At the DFT-PBEsol level, the (110) surface of BeSnSb2 (space group No. 122) (19.2 Å thick film) shows a surface formation energy of 0.7 J m⁻².
At the hybrid DFT (HSE06) level, a neutral Ti-on-W antisite (site 1 of 2) in TiWN2 (space group No. 156) (32-atom supercell) shows a mean density of states in a window of roughly ±0.4 eV centred on EF of 0.419 states/eV per atom.
At the hybrid DFT (HSE06) level, the (001) surface of MgZrN2 (space group No. 62) (11.1 Å thick film) shows an E_vac − E_VBM of 4.2 eV.
According to WC, the (11-20) surface of Pb2CGe (space group No. 160) (4.0 Å thick film) has an E_vac − E_VBM of 4.3 eV.
According to optB88-vdW, the neutral Ca vacancy (5-fold site) in Ca5Ge3 (space group No. 140) (32-atom supercell) (remark: doubtful: the average over energy may be far from the value at the Fermi level itself, and can even change the other way) has a mean density of states in a window of roughly ±0.4 eV centred on EF of 0.558 states/eV per atom.
At the MVS level, ScTaN2O (space group No. 46) shows an orientationally averaged effective hole mass (harmonic average) of 0.432 m_0.
At the optPBE-vdW level, the (0001) surface of MgCoO3 (space group R-3) (18.0 Å film) (remark: doubtful: it includes the strain energy of another functional's geometry) shows a surface formation energy of 1.2 J m⁻².
According to hybrid DFT (HSE06), a Ru substitutional on Zn in chalcopyrite zinc silicon phosphide (space group No. 122) (10% Ru-doped) has a calculated gap between the highest occupied and lowest unoccupied levels of 1.030 eV, a total spin magnetic moment of the cell of 2 Bohr magnetons and a maximum spin magnetic moment on a single atom of 0.998 Bohr magnetons.
At the r2SCAN+SOC level, a Hg substitutional on In in Ca5In2 (space group No. 15) (1 in every 8 substituted) shows a mean density of states in a window of roughly ±0.4 eV centred on EF of 0.597 states/eV per atom.
According to DFT (r2SCAN), a Ga substitutional on Ni in PdNiGe (space group No. 129) (1 in every 8 substituted) has an a of 3.629 angstrom, a unit cell dimension c of 6.285 angstrom, an avg. dopant–NN distance (8 neighbors) of 2.533 angstrom and a relative change in mean atomic volume of 2.231 %.
According to TM, a Ge substitutional on In in ZnIn2 (space group No. 225) (1 in every 16 substituted) (remark: doubtful) has a mean density of states in a window of roughly ±0.4 eV centred on EF of 0.324 states/eV per atom.
According to r2SCAN0, KBiSe2 (space group R3m) has a calculated maximum gap around the Fermi energy of 2.545 eV and a calculated gap between the highest occupied and lowest unoccupied levels of 2.545 eV. Experiment gives KBiSe2 (R-3m) a band gap of 1.09 eV (powder, diffuse reflectance).
At the DFT (r2SCAN) level, the (010) surface of Mg2GeSiO6 (space group No. 14) (5.0 Å thick film) shows an E_vac − E_VBM of 6.3 eV.
At the DFT (r2SCAN) level, NaBeP (space group No. 187) shows a calculated maximum gap around the Fermi energy of 1.057 eV and a calculated gap between the highest occupied and lowest unoccupied levels of 1.057 eV.
According to r2SCAN+SOC, the (100) surface of Ag5Al3 (space group No. 12) (4.6 Å thick film) (remark: doubtful: it includes the strain energy of another functional's geometry) has a surface formation energy of 1.0 J m⁻².
According to hybrid DFT (HSE06), the (11-20) surface of Li2UN2 (space group No. 164) (3.4 Å thick film) (remark: doubtful: it includes the strain energy of another functional's geometry) has a surface formation energy of 1.0 J m⁻².
At the hybrid DFT (HSE06) level, Zr4Zn3Al (space group No. 123) shows a calculated bandgap of 0.0 eV.
At the DFT-PBEsol level, the (101) surface of Hf5Ru4Co (space group No. 123) (12.5 Å thick film) shows a surface formation energy of 2.9 J m⁻².
At the DFT (LDA) level, a neutral Sn-on-S antisite (next to 4 Ge and 2 Sn) in SnGe2STe2 (space group Pm) (24-atom cell, from the pure elements) (remark: doubtful: it includes the strain energy of another functional's geometry) shows a formation energy of 1.6 eV.
According to r2SCAN+D3(BJ)-ATM, the (11-20) surface of Mg2LaAu4Zn (space group R-3m) (11.3 Å film) has a vacuum work function of 3.9 eV.
According to PET-OMAD-S (machine-learned potential), the (100) surface of Tl2HgSnTe4 (space group No. 121) (16.8 Å thick film) has a surface formation energy of 0.2 J m⁻².
At the SevenNet-l3i5 (machine-learned potential) level, the (100) surface of GaAl2N3 (space group I-4m2) (4.7 Å film) shows a surface formation energy of 2.1 J m⁻².
At the hybrid DFT (HSE06) level, the (110) surface of CsSnS3 (space group P-1) (7.2 Å film) shows an electron affinity (EA) of 2.5 eV.
At the HISS level, the neutral Y vacancy (next to 2 Pt and 2 Se) in Y7Pt2Se2 (space group No. 44) (33-atom supercell) shows a mean density of states in a window of roughly ±0.4 eV centred on EF of 0.554 states/eV per atom.
At the DFT-PBEsol level, Hg2SnSiAs4 (space group No. 82) shows a formation energy from the elements of 0.0 eV atom⁻¹.
According to r2SCAN+SOC, MgAgSn (space group No. 139) (remark: doubtful: it includes the strain energy of another functional's geometry) has a formation energy from the elements of -0.1 eV atom⁻¹.
According to DFT (r2SCAN), RuPt (space group P-6m2) has a calculated bandgap of 0.0 eV.
At the DFT (r2SCAN) level, Ba4Sc3O10 (space group No. 139) shows a mean density of states in a window of roughly ±0.4 eV centred on EF of 0.970 states/eV per atom.
At the DFT (r2SCAN) level, the (11-20) surface of SrLaIr2Ga2 (space group No. 164) (4.3 Å thick film) shows an average nearest-neighbour interatomic distance of 2.643 angstrom, a height difference between the highest and lowest nuclei in the film of 3.108 angstrom and a shortest nearest-neighbor distance of 2.436 angstrom.
At the DFT-PBEsol level, Pt substituting for Ir in IrRh2Zn (space group I4/mmm) (1 in 8) shows a mean density of states in a window of roughly ±0.4 eV centred on EF of 0.803 states/eV per atom.
According to hybrid DFT (HSE06), FeSeS (space group No. 14) has an a of 5.778 angstrom, a b-axis length of 5.599 angstrom, a unit cell dimension c of 5.774 angstrom, a density ρ of 6.151 g/cm3, an average nearest-neighbour interatomic distance of 2.271 angstrom and a lattice angle β of the conventional cell of 105.3 deg.
According to hybrid DFT (HSE06), the (010) surface of MgCd4Se2Te3 (space group No. 8) (8.9 Å thick film) has a surface formation energy of 0.3 J m⁻².